CGe3Zr5 (P63/mcm, no. 193) was studied in DFT-r2SCAN, where its shear modulus equals 94 GPa and its Young's modulus equals 230 GPa.

The (0 0 1) surface of ordered Cs0.75Na0.25Te (Immm, no. 71) was studied in r2SCAN+rVV10, where its ionization potential equals 2.6 eV.

Within DFT-r2SCAN, LaY (R3m, no. 160) is found to have a largest atomic moment of 0.36 μB, a magnetisation of 0.02 T and a size of the spin polarisation at Fermi level of 14 %.

OsGa3 (P42/mnm) (no spin) was studied in DFT-r2SCAN, where its volume equals 18 Å³ per atom.

C at the As position in As4Cd2SiSn (I-4, no. 82) was studied in a hydrogen-like model (on r2SCAN+rVV10's band mass) (remark: a hydrogen-like estimate), where its depth of C's deepest level equals 0.02 eV and its C's acceptor level above the valence-band top equals 0.02 eV.

Fe3SnGe (R-3m) was studied in DFT-r2SCAN, where its shear modulus equals 49 GPa and its Young's modulus equals 126 GPa.

The (1 1 -1) surface of O4SnZr (P2/c, no. 13) was studied in r2SCAN+rVV10 (remark: about 0.5 eV less on a face of like energy), where its semilocal ionisation energy equals 7.77 eV and its semilocal electron affinity equals 3.61 eV.

The (02-21) surface of LuScO2 (R-3m) was studied in r2SCAN+rVV10, where its surface energy equals 1.4 J/m².

Ce2Cu2Mg (P4/mbm, no. 127) was studied in DFT-r2SCAN, where its density equals 6.12 g/cm³, its energy above competing phases equals -6 meV/atom, its cohesive energy equals 3.61 eV/atom and its states at Fermi level equals 0.97 per eV per atom.

Within an optimally tuned hybrid, tetragonal Na3PS4 (P-421c) is found to have a calculated band gap of 4.4 eV. Measurements on it find a band gap of 4.05 eV (powder, UV-vis diffuse reflectance).

Within r2SCAN+rVV10, CuSbS3 (Pnma) is found to have a shear modulus of 16 GPa and a Young's modulus of 41 GPa.

Bi8Ni7VY8 (F-43m, no. 216) was studied in DFT-r2SCAN, where its shear modulus equals 48 GPa and its Young's modulus equals 122 GPa.

Within DFT-r2SCAN, S4SiSr2 (Pnma, no. 62) is found to have a net moment of 0.0 μB per atom.

Bi4WSi5O18 (Pm) was studied in DFT-r2SCAN, where its density equals 6.08 g/cm³, its energy above competing phases equals 124 meV/atom and its cohesive energy equals 5.53 eV/atom.

Within DFT-r2SCAN, the (001) surface of Y2NiInGe5 (Amm2) (no spin) is found to have a surface energy of 1.0 J/m².

Mg4NiO4(OH)2 (P-3m1) was studied in harmonic phonons (r2SCAN+U+rVV10, with PBEsol+U's Born charges), where its lowest optical phonon at Γ (negative if imaginary) by r2SCAN+U equals 80 cm⁻¹, its highest phonon at Γ without the LO shift by r2SCAN+U equals 3882 cm⁻¹, its lowest phonon among the waves that double the cell (negative if imaginary) by r2SCAN+U equals -164 cm⁻¹, its most imaginary phonon (negative, or 0 if there is none) by r2SCAN+U equals -164 cm⁻¹ and its top of the phonon spectrum by r2SCAN+U equals 3889 cm⁻¹.